Calculated properties

## BiSb3S3Te3, Sn substituting for Sb (site 2 of 3) in a sheet, 1 in 6
HSE06 results
remark: doubtful
calculated largest Eg near the Fermi energy: 0.502 eV
total spin magnetic moment of the cell: 0.000 Bohr magnetons
max. atomic spin moment ms: 0.000 Bohr magnetons

## GeC3O8 (space group #5), N on the O site (site 4 of 4), 6.25% N
HSE06@PBE results
calculated largest Eg near the Fermi energy: 3.636 eV
calculated energy gap between occupied and unoccupied states: 2.321 eV
total spin magnetic moment of the cell: 1 Bohr magnetons
max. atomic spin moment ms: 0.278 Bohr magnetons

## β-Si3N4
r2SCAN+rVV10 results
calculated largest Eg near the Fermi energy: 4.934 eV
calculated energy gap between occupied and unoccupied states: 4.934 eV
measured: Si3N4 (amorphous): band gap 5.0 eV (stoichiometric)

## ordered Sn0.25Si0.75O2 (space group #71), Al on the Si site (6-fold site), 1 in 12
PBE results
calculated largest Eg near the Fermi energy: 3.301 eV
calculated energy gap between occupied and unoccupied states: 0.000 eV

## Ga2Al2GeO8 (space group Cm)
HSE06@PBE results
calculated largest Eg near the Fermi energy: 4.513 eV
calculated energy gap between occupied and unoccupied states: 4.513 eV

## α-Al2O3
PBE results
calculated largest Eg near the Fermi energy: 6.122 eV
calculated energy gap between occupied and unoccupied states: 6.122 eV
measured: band gap 8.8 eV (α, 300 K)

## InGa3Te2S2 (space group #156), neutral antisite S on the Te sublattice (site 1 of 2), 32-atom cell
HSE06@PBE results
calculated largest Eg near the Fermi energy: 0.560 eV
calculated energy gap between occupied and unoccupied states: 0.560 eV

## Cu2InGaS4 (space group #82)
PBEsol results
calculated largest Eg near the Fermi energy: 0.247 eV
calculated energy gap between occupied and unoccupied states: 0.247 eV

## Ba3CdTa2O9 (space group #164)
HSE06@PBE results
calculated largest Eg near the Fermi energy: 5.265 eV
calculated energy gap between occupied and unoccupied states: 5.265 eV

## defect chalcopyrite CdAl2Te4, Pb on the Al site (site 2 of 2), 1 in 10
HSE06 results
calculated largest Eg near the Fermi energy: 1.141 eV
calculated energy gap between occupied and unoccupied states: 0.489 eV
max. atomic spin moment ms: 0.124 Bohr magnetons

## ordered In0.5Al0.5As (space group #46)
r2SCAN+rVV10 results
calculated largest Eg near the Fermi energy: 0.937 eV
calculated energy gap between occupied and unoccupied states: 0.937 eV

## La2LuYO6 (space group #6)
HSE06 results
calculated largest Eg near the Fermi energy: 5.497 eV
calculated energy gap between occupied and unoccupied states: 5.497 eV

## MgCd3HgTe5 (space group #44), neutral antisite Te on the Cd sublattice (site 2 of 3), 30-atom cell
r2SCAN+D3(BJ)-ATM results
calculated largest Eg near the Fermi energy: 0.905 eV
calculated energy gap between occupied and unoccupied states: 0.905 eV

## ordered Mg0.25Zn0.75O (space group #6), N on the O site (site 4 of 8), 12.5% N
PBEsol+U results
calculated largest Eg near the Fermi energy: 1.026 eV
calculated energy gap between occupied and unoccupied states: 0.000 eV
measured: Mg0.25Zn0.75O (alloy, wurtzite, P63mc): band gap 3.8 eV (film, 300 K, optical absorption)

## ZrSiC2 (space group #156), neutral Si vacancy (site 2 of 2), 32-atom cell
HSEsol results
calculated largest Eg near the Fermi energy: 1.546 eV
calculated energy gap between occupied and unoccupied states: 1.546 eV

## rutile-type SiO2
HSE06+D4 results
calculated largest Eg near the Fermi energy: 7.663 eV
calculated energy gap between occupied and unoccupied states: 7.663 eV
measured: optical gap 8.75 eV (single crystal, 290 K, optical absorption threshold)